{"compound": "CsNa2AsO4", "space_group": "I-42m", "method": "r2SCANh", "theoretical minimum direct band gap [eV]": 4.943}
{"compound": "Ge2N2O", "space_group": "Imm2", "method": "GGA-PBEsol", "theoretical minimum direct band gap [eV]": 3.066}
{"compound": "Mo3WO12", "space_group": "No. 8", "system": "(001) in-plane biaxial strain of +2%", "method": "HSE06 hybrid DFT", "theoretical minimum direct band gap [eV]": 3.309}
{"compound": "Hf2N2Se", "space_group": "No. 194", "system": "(0001) in-plane biaxial strain of +1.6%", "method": "GGA-PBEsol", "theoretical minimum direct band gap [eV]": 1.700}
{"compound": "PbZnSeTe", "space_group": "P3m1", "system": "on the lattice of PbCdSeTe", "method": "WC", "theoretical minimum direct band gap [eV]": 0.983}
{"compound": "C7H6IN3O4S2", "space_group": "No. 1", "method": "DSH", "theoretical minimum direct band gap [eV]": 5.794}
{"compound": "Sb4S3Se2Te", "space_group": "No. 156", "system": "under uniaxial strain of +1.5% in the [1-100] direction, other dimensions fixed", "method": "HSE06+D3", "theoretical minimum direct band gap [eV]": 0.777, "E_strained − E_unstrained [meV atom⁻¹]": 1.350, "σ (uniaxial, tension positive) [GPa]": 1.049}
{"compound": "C4H10O", "space_group": "No. 1", "system": "at a pressure of 1.5 GPa", "method": "optB88-vdW", "theoretical minimum direct band gap [eV]": 6.160}
{"compound": "Ga2Al3N5", "space_group": "No. 44", "system": "+6.75% shear deformation between [001] and [100]", "method": "mBJ", "theoretical minimum direct band gap [eV]": 3.926, "lab value": "Ga2Al3N5 (alloy, P63mc): band gap = 5.0 eV (film, 10 K, band-edge photoluminescence peak)"}
{"compound": "2H delafossite silver aluminum oxide", "system": "(11-20) in-plane biaxial strain of +2.4%", "method": "r2SCAN meta-GGA", "theoretical minimum direct band gap [eV]": 2.519}
{"compound": "LiAgC2", "space_group": "No. 187", "system": "(0001) in-plane biaxial strain of -3%", "method": "HSE06 hybrid DFT", "theoretical minimum direct band gap [eV]": 3.254, "direction-averaged hole mass mh (harmonic mean) [m_e]": 1.167, "E_strained − E_unstrained [meV atom⁻¹]": 6.043, "average in-plane stress (tensile positive) [GPa]": -1.878}
{"compound": "Li9BiSb2", "space_group": "No. 71", "system": "(001) in-plane biaxial strain of -1.5%", "method": "DD-r2SCANH", "theoretical minimum direct band gap [eV]": 1.553}